| compound | space group | system | method | volume [Å³ per atom] | measured |
|---|---|---|---|---|---|
| TiNi5 | Cmmm | - | PET-OMat-S (machine-learned potential) | 11 | - |
| Ti3Te | Cmcm, #63 | - | OFR2 | 18 | - |
| Ti3MoGa2 | P2/m | - | r²SCAN+SOC | 16 | - |
| W2Zr2C3 | Imm2, #44 | - | r²SCAN+D3(BJ)-ATM+SOC | 13 | - |
| B3P2Sb | P3m1 | +0.5% biaxial strain in the (0001) plane | r²SCAN | 14 | - |
| B1 titanium(IV) carbide | - | under uniaxial strain of -1% in the [111] direction | HISS | 10 | unstrained TiC (Fm-3m): volume = 10.13 Å³/atom (diffraction) |
| SrPtSi3 | I4mm | at 5 GPa | r²SCAN+rVV10 | 18 | - |
| Cu6PtCo5 | P-62m, #189 | - | EAM (force field) | 12 | - |
| ordered Cd0.6Mg0.4S0.2Te0.8 | R3m, #160 | - | GGA-PBEsol | 32 | - |
| NiAgBi4 | P4/mmm | - | GGA-PBEsol | 26 | - |
| Ca2CuO3 (dicalcium cuprate) | Immm, #71 | +2% isotropic strain within the (100) plane | CHGNet 0.3.0 (machine-learned potential) | 13 | unstrained Ca2CuO3 (Immm): volume = 12.56 Å³/atom (diffraction) |
| ordered MgSn0.5Si0.5As2 | I-4, #82 | - | HSE | 25 | - |
| IrPS | P213, #198 | under uniaxial strain of +3.6% in the [001] direction | HSE | 15 | - |
| W2TiTa | Fm-3m, #225 | - | optB88-vdW | 17 | - |
| ZrGeO4 | Cmmm | -0.75% biaxial strain in the (001) plane | HSE | 11 | unstrained ZrGeO4 (I41/a): volume = 10.41 Å³/atom (diffraction) |
| CuAgB2S4 | I-4 | +1.2% biaxial strain in the (100) plane | HSE | 15 | - |
| Cs3SeO4H | P-43m, #215 | - | GGA-PBEsol | 25 | - |
| In4AsPSb2 | I-4 | +1% uniaxial strain along [001] | HSE | 31 | - |
| NiScLiSi | F-43m, #216 | +2.4% isotropic strain within the (001) plane | HSE | 13 | - |
| W2GaCuO6 | R3, #146 | +0.8% isotropic strain within the (0001) plane | r²SCAN+SOC | 11 | - |
| In2Ag | P4/mmm, #123 | - | LAK | 25 | In2Ag (I4/mcm): volume = 22.17 Å³/atom (diffraction) |
| In3TiRh4 | P4/mmm | - | PET-OMAD-S (machine-learned potential) | 16 | - |
| ordered Cd0.75Zn0.25Pt | I4/mmm, #139 | - | PET-OMAD-S (machine-learned potential) | 16 | - |
| Sr4Cl3FAt4 | I-42m, #121 | - | r²SCAN+D3(BJ) | 32 | - |